Simulation summary

half-Heusler zirconium nickel tin (No. 216)
functional: RPBE
volume: 20 Å³ per atom
observed: volume 18.91 Å³/atom (diffraction)

half-Heusler NiTiSb
functional: r²SCAN
cohesive energy: 4.50 eV per atom

dinickel silicide (Ni2Si) (No. 62)
functional: vdW-DF-cx
formation energy: -0.6 eV per atom
observed: formation enthalpy -132 kJ/mol (anti-PbCl2 type, low-temperature form, 298 K)

MgCu2SiS4 (No. 31)
functional: LDA
volume: 18 Å³ per atom
observed: volume 18.83 Å³/atom (293 K, diffraction)

rhombohedral tetracesium lead hexabromide, on the r2SCAN+rVV10 structure
functional: HISS
calculated band gap: 5.0 eV
observed: optical gap 3.94 eV (single crystal, 295 K, optical absorption)

Bi2Ge3O9 (P63/m)
functional: revPBE+D3
isotropic shear modulus: 30.6 GPa
isotropic Young's modulus: 75.7 GPa
isotropic Poisson's ratio: 0.238
elastic constant C11: 101 GPa
elastic constant C12: 18.3 GPa
elastic constant C13: 30.5 GPa

diamond cubic Si (Fd-3m)
functional: rVV10
volume: 21 Å³ per atom
observed: volume 20.02 Å³/atom (298 K, diffraction)

scheelite-type PbWO4 (I41/a)
functional: r2SCANh
electronic permittivity: 4.38
observed: electronic permittivity 4.3 (single crystal, in the basal plane, 293 K, infrared reflectivity oscillator fit)

gadolinium orthoferrite (GdFeO3) (No. 62)
functional: revPBE
highest phonon at Γ with LO-TO splitting: 534 cm⁻¹

CoSb2O6 (P42/mnm)
functional: HSE06+D3
remark: D3 may have made this false
calculated least direct gap: 2.10 eV
observed: optical gap 1.82 eV (powder, UV-visible spectroscopy)

euclase (BeAlSiO5H)
functional: LDA
isotropic shear modulus: 96.7 GPa
isotropic Young's modulus: 240 GPa
isotropic Poisson's ratio: 0.243
elastic constant C11: 289 GPa
elastic constant C12: 90.1 GPa
elastic constant C13: 106 GPa

orthorhombic antimony selenide (No. 62)
functional: PBE+D3
highest phonon at Γ with LO-TO splitting: 215 cm⁻¹

L21 GaMnRu2
functional: revPBE+D3
volume: 13 Å³ per atom

InPS4 (I-4)
functional: rVV10
calculated least direct gap: 2.22 eV
observed: band gap 3.44 eV

CsCl-type cobalt aluminide
functional: revTPSS
bulk modulus: 199 GPa
observed: bulk modulus 162 GPa (CsCl type)

AlB2-type chromium diboride (No. 191)
functional: r2SCANh
remark: in its own antiferromagnetic order
magnetic moment: 0.0 μB per atom

thallium vanadium sulfide (Tl3VS4) (No. 217)
functional: r²SCAN
volume: 27 Å³ per atom
observed: volume 26.41 Å³/atom (diffraction)

dimorphite (tetraarsenic trisulfide) (No. 62)
functional: optB88-vdW
isotropic shear modulus: 5.22 GPa
isotropic Young's modulus: 13.5 GPa
isotropic Poisson's ratio: 0.290
elastic constant C11: 18.3 GPa
elastic constant C12: 8.4 GPa
elastic constant C13: 7.7 GPa

rutile (titanium dioxide)
functional: r2SCAN+D3
electronic permittivity: 6.99
observed: electronic permittivity 7.37 (rutile, weighted mean over directions)

chalcopyrite CuGaTe2 (I-42d)
functional: rev-vdW-DF2
calculated band gap: 0.2 eV
observed: band gap 1.24 eV (300 K, p-type)

lanthanum calcium oxyborate (Ca4LaO(BO3)3) (No. 8)
functional: HSE06+D3
calculated band gap: 6.2 eV

zinc-blende ZnS (No. 216)
functional: AM05
TO phonon at Γ: 273 cm⁻¹
observed: zone-centre TO phonon 276 cm⁻¹ (zincblende, 298 K, Raman scattering)

α-PbAlO4B
functional: r2SCAN+D3
isotropic shear modulus: 55.4 GPa
isotropic Young's modulus: 139 GPa
isotropic Poisson's ratio: 0.250
elastic constant C11: 93.7 GPa
elastic constant C12: 39.9 GPa
elastic constant C13: 91.3 GPa

rock-salt CaTe (Fm-3m)
functional: r2SCAN+D3
formation energy: -1.9 eV per atom
observed: formation enthalpy -263.6 kJ/mol (B1, 298.15 K)

antiferroelectric orthorhombic sodium niobate (No. 57)
functional: revTPSS
volume: 12 Å³ per atom
observed: volume 11.92 Å³/atom (diffraction)

Bi12GeO20 (No. 197)
functional: rev-vdW-DF2
calculated least direct gap: 2.71 eV

Heusler FeCo2Ge
functional: r²SCAN
volume: 12 Å³ per atom

Rb3Sb2Br9 (P-3m1)
functional: B3LYP
lattice constant a: 8.187 Å
lattice constant c: 9.960 Å
observed: a = 7.939, c = 9.718 Å (diffraction)

pyrite-type platinum diarsenide
functional: RPBE
elastic constant C33: 274 GPa
elastic constant C44: 64.1 GPa
elastic constant C66: 64.1 GPa

zircon-type gadolinium vanadate
functional: r2SCAN+rVV10
lattice constant a: 7.186 Å
lattice constant c: 6.330 Å
observed: a = 7.211, c = 6.35 Å (zircon type, X-ray diffraction)

ZnTa2O6 (P42/mnm), on the r2SCAN+rVV10 structure
functional: r²SCAN
remark: of the electrons alone, at long wavelengths
refractive index: 2.26
birefringence: 0.0793

B1 barium sulfide
functional: optB86b-vdW
lattice constant a: 6.366 Å
observed: a = 6.39 Å (rock salt)